{"compound": "Si3C", "space_group": "P3m1, #156", "system": "(0001)-plane biaxial strain: +1.6%", "method": "r2SCAN", "DOS near EF (about ±0.4 eV) [states/eV per atom]": 0.135, "E(ε) − E(0) [meV/atom]": 5.804, "average in-plane normal stress (+ tensile, − compressive) [GPa]": 3.822}
{"compound": "B3N2P", "space_group": "P-6m2, #187", "method": "rev-vdW-DF2", "DOS near EF (about ±0.4 eV) [states/eV per atom]": 0.189}
{"compound": "Ti5B2Si", "space_group": "I4/mcm, #140", "system": "cell parameters taken from V5B2Si", "method": "r2SCAN", "DOS near EF (about ±0.4 eV) [states/eV per atom]": 1.050}
{"compound": "ZrCo6Ge6", "space_group": "P6/mmm", "method": "rev-vdW-DF2", "DOS near EF (about ±0.4 eV) [states/eV per atom]": 0.716}
{"compound": "Chevrel-phase Mo6InSe8", "space_group": "R-3", "system": "+2% biaxial strain in the (0001) plane", "method": "PBEsol", "DOS near EF (about ±0.4 eV) [states/eV per atom]": 0.566, "E(ε) − E(0) [meV/atom]": 4.238, "average in-plane normal stress (+ tensile, − compressive) [GPa]": 1.671}
{"compound": "NiSi", "space_group": "P4/mmm", "method": "PBEsol", "DOS near EF (about ±0.4 eV) [states/eV per atom]": 0.329}
{"compound": "intermetallic IrPtCu9Al", "space_group": "Imm2, #44", "system": "biaxially strained by -4.5% in the (001) plane, cell otherwise fixed", "method": "PW91", "DOS near EF (about ±0.4 eV) [states/eV per atom]": 0.350}
{"compound": "barium copper chromium fluoride Ba2CuCrF8", "space_group": "Fmmm, #69", "system": "(100)-plane biaxial strain: +1.5%", "method": "PBEsol", "remark": "doubtful", "DOS near EF (about ±0.4 eV) [states/eV per atom]": 0.405, "near-EF spin polarization [%]": 51.10}
{"compound": "Cu2Sb-type Mn2Sb", "system": "(001)-plane biaxial strain: -2.4%", "method": "PBE", "DOS near EF (about ±0.4 eV) [states/eV per atom]": 0.822, "largest atomic spin magnetic moment [μB]": 3.148, "E(ε) − E(0) [meV/atom]": 10.79, "average in-plane normal stress (+ tensile, − compressive) [GPa]": -4.708, "lab value": "unstrained Mn2Sb (P4/nmm): ordered moment 3.87 μB (single crystal, for Mn, single-crystal neutron diffraction extrapolated to 0 K)"}
{"compound": "Mo3ReS7Se", "space_group": "P3m1, #156", "system": "(0001)-plane biaxial strain: -2%", "method": "PBE+D3(BJ)", "DOS near EF (about ±0.4 eV) [states/eV per atom]": 0.254, "largest atomic spin magnetic moment [μB]": 0.000, "E(ε) − E(0) [meV/atom]": 9.197, "average in-plane normal stress (+ tensile, − compressive) [GPa]": -4.198}
{"compound": "hafnium tungsten titanium carbide HfW2Ti5C8", "space_group": "C2/m, #12", "system": "+3.38% [010]/[001] shear strain", "method": "PBE", "DOS near EF (about ±0.4 eV) [states/eV per atom]": 0.279, "E(ε) − E(0) [meV/atom]": 7.694, "shear stress [GPa]": 6.905}
{"compound": "tantalum tungsten molybdenum silicide TaWMo2Si8", "space_group": "Pmmm, #47", "system": "(100)-plane biaxial strain: -0.75%", "method": "r2SCAN", "DOS near EF (about ±0.4 eV) [states/eV per atom]": 0.201, "E(ε) − E(0) [meV/atom]": 2.031, "average in-plane normal stress (+ tensile, − compressive) [GPa]": -3.320}
{"compound": "TaNbN2", "space_group": "P-6", "system": "-2.4% biaxial strain in the (0001) plane, other dimensions held", "method": "PBE", "DOS near EF (about ±0.4 eV) [states/eV per atom]": 0.133, "average in-plane normal stress (+ tensile, − compressive) [GPa]": -18.77}
{"compound": "intermetallic TiWNbCo9", "space_group": "P4mm, #99", "method": "PBE", "DOS near EF (about ±0.4 eV) [states/eV per atom]": 1.078}
{"compound": "intermetallic TiMo2Ni9", "space_group": "R3m, #160", "system": "-0.5% [0001] uniaxial strain", "method": "PBEsol", "DOS near EF (about ±0.4 eV) [states/eV per atom]": 0.888, "E(ε) − E(0) [meV/atom]": 0.333, "σ_uniaxial (tensile > 0) [GPa]": -1.736}
{"compound": "ZrSi6C4Ge3", "space_group": "R3m, #160", "method": "PBE", "remark": "doubtful", "DOS near EF (about ±0.4 eV) [states/eV per atom]": 0.266}
{"compound": "VSi3C4", "space_group": "P3m1, #156", "method": "revPBE", "DOS near EF (about ±0.4 eV) [states/eV per atom]": 0.191}
{"compound": "intermetallic Ti3MoAl8", "space_group": "Imm2, #44", "system": "(001)-plane biaxial strain: +3%", "method": "PBEsol", "DOS near EF (about ±0.4 eV) [states/eV per atom]": 0.592, "E(ε) − E(0) [meV/atom]": 17.28, "average in-plane normal stress (+ tensile, − compressive) [GPa]": 5.538}
{"compound": "cesium iron selenide CsFeSe2", "space_group": "Immm, #71", "system": "FM", "method": "WC", "DOS near EF (about ±0.4 eV) [states/eV per atom]": 0.577, "near-EF spin polarization [%]": 42.99, "largest atomic spin magnetic moment [μB]": 2.341}
{"compound": "TiHfCN", "space_group": "Pm, #6", "system": "+0.8% [001] uniaxial strain", "method": "r2SCAN", "DOS near EF (about ±0.4 eV) [states/eV per atom]": 0.290, "E(ε) − E(0) [meV/atom]": 0.929, "σ_uniaxial (tensile > 0) [GPa]": 3.669}
{"compound": "CsW2O6", "space_group": "Fd-3m", "system": "+3% biaxial strain in the (001) plane, other dimensions held", "method": "PBEsol", "remark": "doubtful: the average over energy may be far from the value at the Fermi level itself, and can even change the other way", "DOS near EF (about ±0.4 eV) [states/eV per atom]": 0.506}
{"compound": "C14 Laves phase NbFe2", "space_group": "P63/mmc", "method": "PBEsol", "DOS near EF (about ±0.4 eV) [states/eV per atom]": 1.399, "near-EF spin polarization [%]": -5.33, "largest atomic spin magnetic moment [μB]": 1.319}
{"compound": "Nb5Si3", "space_group": "I4/mcm", "method": "PBE", "DOS near EF (about ±0.4 eV) [states/eV per atom]": 0.430}
{"compound": "PtCo2NiSi8", "space_group": "P4/mmm", "system": "at 4 GPa", "method": "PBE", "DOS near EF (about ±0.4 eV) [states/eV per atom]": 0.222}